Computed values

non-SCC DFTB (tight binding) run on high quartz (SiO2) finished: cell volume per atom = 13.0 Å3/atom; vs measured: volume 13.23 Å³/atom (diffraction)
PET-OMat-S+D3(BJ) (machine-learned potential) run on Sc2YInN4 (Pmm2) finished: cell volume per atom = 12.4 Å3/atom
PET-OMat-S (machine-learned potential) run on ordered ZnSe0.5S0.5 (P3m1) finished: cell volume per atom = 21.9 Å3/atom
PBE run on ErNi4P2 (P42/mnm) finished: cell volume per atom = 12.8 Å3/atom
PBEsol run on KAgTe (P4/nmm), uniaxial strain ∥ [100]: +1.5% finished: cell volume per atom = 29.5 Å3/atom
PBE run on GeSi5 (P3m1), (0001) biaxial strain, ε = +1% finished: cell volume per atom = 21.4 Å3/atom
PBEsol run on kesterite Cu2ZnSnSe4 finished: cell volume per atom = 22.7 Å3/atom; vs measured: Cu2ZnSnSe4 (I-42m): volume 22.93 Å³/atom (diffraction)
PBEsol run on ordered Hf0.5Ti0.5Ge (Pmma), uniaxial strain ∥ [001]: -2.4% finished: cell volume per atom = 16.7 Å3/atom
BLYP run on hcp La, (0001) biaxial strain, ε = +0.8% finished: cell volume per atom = 40.8 Å3/atom; vs measured: unstrained La (Fm-3m): volume 37.13 Å³/atom (diffraction)
rev-vdW-DF2 run on ScGe2InTe5 (P3m1) finished: cell volume per atom = 29.0 Å3/atom
PBE run on ferroelectric LiNbO3 (R3c) finished: cell volume per atom = 10.9 Å3/atom; vs measured: volume 10.62 Å³/atom (293 K, diffraction)
r²SCAN+D3(BJ) run on AlB3N2P2 (Cm) finished: cell volume per atom = 12.1 Å3/atom
PBEsol run on Lu2HfSiO7 (Cm) finished: cell volume per atom = 14.0 Å3/atom
MACE-MPA-0 (machine-learned potential) run on TmSb (Fm-3m) finished: cell volume per atom = 28.9 Å3/atom; vs measured: volume 29.65 Å³/atom (diffraction)
revPBE run on Pb3CdS4 (Pmmm) finished: cell volume per atom = 26.2 Å3/atom
SevenNet-l3i5 (machine-learned potential) run on Cu6AuSn (P4/mmm) finished: cell volume per atom = 13.9 Å3/atom